Computed values

Compound, Symmetry, Case, Functional, Result, measured
Sr2WAgO6, C2/m, "+3.6% uniaxial strain along [001], other dimensions held", TM, electronic DOS in a window of about ±0.2 eV centered on the Fermi energy 0.336 states/eV per atom, -
SrRh4P3, P4/mmm, +2.4% shear strain between [110] and [001], PBEsol, electronic DOS in a window of about ±0.2 eV centered on the Fermi energy 0.347 states/eV per atom; E_strained − E_unstrained 1.442 meV per atom; shear stress 1.205 GPa, -
Au5Si3, P4/mmm, -, r2SCAN+SOC, electronic DOS in a window of about ±0.2 eV centered on the Fermi energy 0.286 states/eV per atom, -
face-centered cubic titanium, -, -, rev-vdW-DF2, electronic DOS in a window of about ±0.2 eV centered on the Fermi energy 1.694 states/eV per atom; mean magnitude of the group velocity on the Fermi surface 3.519 10⁵ m/s; polycrystalline shear modulus in the Voigt-Reuss-Hill approximation 34.16 GPa; Young's modulus (Voigt–Reuss–Hill average) 92.90 GPa; ν_H 0.360; longitudinal wave velocity of the polycrystalline aggregate 5.782 km s⁻¹, "Ti (P63/mmc): shear modulus 44.8 GPa (99.0% Ti), Young's modulus 107 GPa (>99% pure), Poisson's ratio 0.32 (polycrystal, 295 K), longitudinal speed of sound 5.99 km/s (298 K)"